Computed values

1. tetragonal Cu1 In1 Te2 [I-42d]: HSE06 cell volume per atom 30.6 Å³ per atom; vs experiment: volume = 29.33 Å³/atom (diffraction)
2. monoclinic Os1 S1 Sb1 [P2_1/c], (001) surface plane: r²SCAN+rVV10 surface formation energy 1.59 J m⁻²
3. tetragonal Be3 Rh4 Si1 [I4/mmm]: r2SCAN modulus of rigidity 131 GPa, Young modulus 332 GPa
4. cubic Ge1 Te8 V4 [F-43m]: r2SCAN ΔEf -0.45 eV atom⁻¹
5. tetragonal Ge10 Rh4 Sc5 [P4/mbm], (110) surface plane: the study of adsorption in BEEF-vdW (on RPBE's structures) σ_BEEF-vdW(ΔE_ads(H)) 0.08 eV, σ(E_ads) of CO from the BEEF-vdW ensemble 0.17 eV, BEEF-vdW ensemble uncertainty in the adsorption energy difference between H and CO 0.15 eV
6. cubic N3 Ti4 [Pm-3m], (100) surface plane: r2SCAN surface formation energy 1.56 J m⁻²
7. hexagonal Bi1 Sc2 Te1 [P6_3/mmc], (10-10) surface plane: r²SCAN+rVV10 E_vac − EF 4.02 eV
8. B-Gd2O3: a learned potential, on slabs that it relaxed and DFT didn't mean surface energy γ of the equilibrium morphology (slabs relaxed by ML force field, not by DFT) 1.17 J m⁻², area fraction of the dominant facet family in the Wulff shape (MLIP-relaxed slabs, no DFT relaxation) 25 %, Wulff shape flatness (MLIP-relaxed slabs, no DFT relaxation) 1.205, equilibrium crystal shape (ECS) elongation from MLFF-relaxed slabs without DFT relaxation 1.04, sphericity of the equilibrium crystal shape from slabs relaxed with a machine-learning potential rather than DFT 0.89
9. monoclinic O8 Pb2 Ti3 [C2/m], Co_Ti center: r²SCAN+rVV10, against HSE06's band edges acceptor ionization energy 0.77 eV, trap depth of the deepest defect level, relative to the nearest band edge 1.04 eV
10. orthorhombic Ca1 O6 Sn1 Ti2 [Amm2]: r2SCAN STH level depth 1.29 eV, self-trapping energy of the hole polaron 0.43 eV
11. trigonal Cl3 Li1 Na2 [P-3m1]: r2SCAN volumetric mass density 2.18 g/cc, formation energy with respect to competing phases 13 meV per atom, atomization energy per atom 3.35 eV atom⁻¹
12. orthorhombic Ge1 O5 P1 V1 [Pna2_1], (110) surface plane: r2SCAN surface formation energy 0.40 J m⁻²
13. rhombohedral Hf7 O16 Sr2 [R-3]: PBE0 low-frequency dielectric constant 17.1
14. tetragonal N1 Ta2 Zr1 [P4/nmm]: PBEsol cell volume per atom 15.1 Å³ per atom
15. tetragonal Pd1 Zr2 [I4/mcm], (310) surface plane: r²SCAN+rVV10 E_vac − EF 3.82 eV
16. Ag2HgF5 [C2/c]: r2SCAN (remark: the magnetic order is undecided) magnetic moment per atom 0.00 μB/atom